Simulation summary

According to HSE06, alpha-lithium aluminate has an ε<sub>inf</sub> of 2.90, a frequency of the lowest Γ-point optical mode of 247 cm^-1 and a highest optical phonon frequency for q → 0 including the nonanalytic term of 861 cm^-1.
According to r2SCAN, the (110) face of lithium chromate (space group Pmn2<sub>1</sub>) (spin-restricted) has a surface energy per unit area of 0.3 J/m².
According to HSE06+D3, Bi<sub>4</sub>SnTe<sub>7</sub> (space group P-3m1) has an enthalpy of formation of -0.3 eV per atom. Experimentally, Bi4SnTe7 (P-3m1) has a formation enthalpy of -255.8 kJ/mol (298 K, EMF).
According to r2SCAN, for the best-conducting or the mean polarisation, La2RhAu (space group P21/m) (remark: above a zero of ε1 at 1.46 eV that is too damped to count) has a lowest plasmon energy for the electric field along the most conductive direction or averaged over directions of 11.15 eV.
According to r2SCAN+rVV10, K4BeAs2 (space group R-3m) has a phonon thermal conductivity κ<sub>ph</sub> in the direction where it is highest, from the Boltzmann equation with r2SCAN at 300 K of 1.48 W/m-K.
According to r2SCANh, of the electrons alone, at long wavelengths, Bi3AlO6 (space group Cmc21) has a double refraction of 0.077 and a RI of 2.239.
At the the Boltzmann equation for a metal (on r2SCAN's electron-phonon coupling, with PBEsol's spin-orbit correction) level, Y<sub>3</sub>Zr<sub>2</sub>Sb<sub>3</sub> (space group P4/mmm) (spin-orbit: if heavy) shows a resistivity due to phonon scattering at 300 K, calculated with the r2SCAN functional and any correction for spin-orbit interaction of 44.49 uOhm cm, a phonon-limited electrical resistivity at 300 K in the lowest-resistivity direction of 33.00 uOhm cm, an electrical resistivity anisotropy ratio (max/min) of 4.45, an electronic mean free path ℓ at T = 300 K from r²SCAN, with any spin–orbit coupling correction included of 6.1 nm, an electron Drude lifetime τ<sub>D</sub> at T = 300 K from r2SCAN, with spin–orbit correction if any of 12.7 fs and a r2SCAN square-wire resistivity ρ (w = 8 nm, T = 300 K, any SOC correction included) of 53.1 uOhm cm.
At the r2SCAN level, the (71-2) face of Ag<sub>2</sub>ZnIn<sub>2</sub>S<sub>5</sub> (space group Cm) shows a surface energy per unit area of 0.5 J/m².
At the a photovoltaic cell's simulation (drift-diffusion, with HSE06's gap and AMSET on r2SCAN's bands) level, Ba<sub>3</sub>ZnO<sub>4</sub> (space group R-3c) (light: 250, lifetime: 1, gap: HSE06, bands: semilocal) shows an optical-to-electrical conversion efficiency under 250 nm laser irradiation of 51.5 %, a V<sub>oc</sub> under 250 nm laser irradiation of 2.93 V, a short-circuit responsivity under a 250 nm laser of 197 mA/W and a fill factor under 250 nm laser illumination of 89 %.
According to derived from AMSET without the carriers' screening of phonons (r2SCAN's bands fitted to HSE06's, with spin-orbit coupling), and from the phonons' Boltzmann equation (r2SCAN), ordered MgTe<sub>0.25</sub>Se<sub>0.5</sub>S<sub>0.25</sub> (space group Pmn2<sub>1</sub>) (temperature: 300) has a figure of merit zT at 600 K and optimal hole doping, with κ<sub>l</sub> scaled from its 300 K value of 0.0334.
At the r2SCAN level, La<sub>2</sub>Ga<sub>2</sub>Pb<sub>3</sub> (space group C2/m) shows an atomic volume of 29 Å³ per atom.
According to HSE06, Cd<sub>2</sub>Ge<sub>7</sub>O<sub>16</sub> (space group P-4b2) has an atomic volume of 12 Å³ per atom. Experimentally, it has a volume of 11.85 Å³/atom (diffraction).
According to r2SCAN+rVV10, Y5Al (space group C2/m) has a shear modulus μ of 29 GPa and a Young's modulus (Y) of 71 GPa.
At the HSE06 level, Cu2CdSnTe2S2 (space group C2) shows a computed energy gap of 0.9 eV.
According to r2SCAN, monoclinic LiYO2 (space group P21/c) has a mass per unit volume of 4.09 g/cm³, a ΔE vs. competing phases of 16 meV/atom and an atomisation energy per atom of 5.99 eV per atom. In the lab, LiYO2 (phase not stated) shows a density of 4.12 g/cm³.
According to r2SCAN+D4, Pt<sub>5</sub>Ag<sub>7</sub> (space group P-3m1) has a shear modulus μ of 57 GPa and a Young's modulus (Y) of 153 GPa.